DFT results

Compound; Symmetry; Functional; Remark; ΔH_f [eV/atom]; measured
Zn2AsBr; P3m1, no. 156; DFT-PBE; -; -0.40; -
NaMgF3; Pm-3m; r2SCAN+rVV10; -; -3.49; NaMgF3 (Pnma): formation enthalpy -1716 kJ/mol (298 K)
Al4SeS3; Pm, no. 6; PBEsol+D3(BJ); doubtful: it includes the strain energy of another functional's geometry; -0.76; -
tetragonal MoGe2; -; rSCAN; doubtful: it includes the strain energy of another functional's geometry; -0.12; -
SrAl2HfO6; P4/mmm; DFT (r2SCAN); -; -3.26; -
LuLaSn6; P4/mmm; DFT-PBEsol; doubtful: it includes the strain energy of another functional's geometry; -0.51; -
tin carbide Sn2C; P-3m1, no. 164; PET-OMAD-S (machine-learned potential); -; 0.94; -
Sc3PrB4O12; R32, no. 155; MACE-MPA-0+D3(BJ) (machine-learned potential); -; -3.24; -